DFT results

Task: estimate the DFT (PBE) result for NaSbF6 in Fm-3m (-0.8% uniaxial strain along [110]) (remark: doubtful).
Answer: directionally averaged hole effective mass (harmonic mean) 5.271 m_0

Q: What does DFT (PBE) give for monoclinic Ru2PtNiGe4 in No. 6 (+0.8% biaxial strain in the (001) plane)?
A: The maximum first-shell Ge–neighbour separation r_max is 2.922 Å and the relative change in the (001) interplanar spacing is -0.780 %.

Task: estimate the PBE+D3(BJ) result for orthorhombic HfF2I2 in No. 65.
Answer: atomic volume 31 Å³ per atom

Q: What does LAK give for Y3Sc4N7 in C2/m (C2/m order with 52% unlike pairs) (remark: doubtful: it includes the strain energy of another functional's geometry)?
A: The formation energy is -2.0 eV per atom.

Task: estimate the r2SCAN meta-GGA result for wurtzite AlN in P63mc.
Answer: total-energy difference E − E_P63/mmc -120.0 meV per atom

Task: estimate the DFT (PBE) result for orthorhombic SrPbHf2O6 in No. 25.
Answer: atomic volume 14 Å³ per atom

Task: estimate the rSCAN result for a two-dimensional crystal of SnSb2Te4.
Answer: EA 4.1 eV

Q: What does PBE+D4 give for monoclinic bismuth antimonate (BiSbO4) in No. 14?
A: The atomic volume is 15 Å³ per atom.
As measured, BiSbO4 (C2/c) has a volume of 12.86 Å³/atom (293 K, diffraction).

Q: What does HSE06 hybrid DFT give for CsHgBr3 in Pm-3m?
A: The computed energy gap is 0.0 eV.
Measurements on CsHgBr3 (trigonal noncentrosymmetric, P32) find a band gap of 3.0 eV (powder, UV-vis diffuse reflectance).

Task: estimate the PBE+D3(BJ) result for a two-dimensional crystal of antimony(III) sulfide (Sb2S3).
Answer: electron band mass 0.20 m_0

Task: estimate the SevenNet-0+D3(BJ) (machine-learned potential) result for rhombohedral La2LuAlO6 in No. 148.
Answer: elastic constant C44 46.80 GPa

Task: estimate the DFT (PBE) result for monoclinic PdCrO2 in No. 12 (+3% biaxial strain in the (001) plane).
Answer: length of lattice vector a 5.151 Å, unit cell dimension b 3.066 Å, c lattice constant 6.238 Å, density 6.663 g/cm^3, mean nearest-neighbor separation 2.004 Å and shortest Pd nearest-neighbour distance 2.022 Å

Task: estimate the DFT (PBEsol) result for cubic perovskite cesium cadmium fluoride (+1.2% shear strain between [001] and [110]).
Answer: mean high-frequency relative permittivity 2.643 and orientationally averaged refractive index in the long-wavelength limit 1.626

Q: What does r2SCAN meta-GGA give for Zn2SSe in P3m1 (+2% biaxial strain in the (11-20) plane)?
A: The relative change in the (11-20) interplanar spacing is -1.467 %.

Task: estimate the HSE06@PBE result for orthorhombic stannous bromide (SnBr2) in No. 62 (-3.6% biaxial strain in the (001) plane, other dimensions held).
Answer: computed minimum direct band gap 2.956 eV
As measured, unstrained SnBr2 (Pnma) has a band gap of 3.4 eV.

Q: What does DFT-LDA give for tetragonal MoFeGa2Ge2 in No. 115 (-0.8% uniaxial strain along [100])?
A: The computed energy gap is 0.0 eV.

Task: estimate the revPBE+D3(BJ) result for tetragonal Cd3SSe2 in No. 119.
Answer: atomic volume 28 Å³ per atom

Task: estimate the MACE-MPA-0 (machine-learned potential) result for CsCl-type MgPd.
Answer: atomic volume 16 Å³ per atom
Experiment gives MgPd (Pm-3m) a volume of 15.78 Å³/atom (diffraction).

Q: What does DFT-LDA give for rhombohedral Y2Al3N5 in No. 166 (on the lattice of Y2Sc3N5)?
A: The computed energy gap is 0.9 eV.

Q: What does r2SCAN meta-GGA give for monoclinic LiYO2?
A: The computed energy gap is 4.9 eV.

Q: What does rVV10 give for monoclinic InB2N3 in No. 12?
A: The formation energy is -0.4 eV per atom.

Q: What does PET-OMAD-S (machine-learned potential) give for monoclinic BeCd2HgS4 in No. 6?
A: The Voigt–Reuss–Hill shear modulus is 22.08 GPa and the modulus of elasticity (Hill average) is 59.46 GPa.

Q: What does DFT (PBEsol) give for Pd in Fm-3m?
A: The bulk modulus B is 213 GPa.
As measured, it has a bulk modulus of 180.8 GPa (298 K, isothermal).

Q: What does DFT (PBE) give for SnSrTi2O6 in P4mm (remark: doubtful)?
A: The directionally averaged hole effective mass (harmonic mean) is 0.751 m_0.